Calculated properties

rock-salt BaO [Fm-3m] / DFT (r2SCAN) / unit cell dimension a 5.544 Å / calculated density 5.976 g/cm³ / mean nearest-neighbour distance 2.772 Å / average distance d_avg from Ba to the 6 nearest atoms 2.772 Å [experiment: a = 5.52 Å (powder, X-ray diffraction), density 5.992 g/cm³ (rock salt, 298 K, X-ray density)]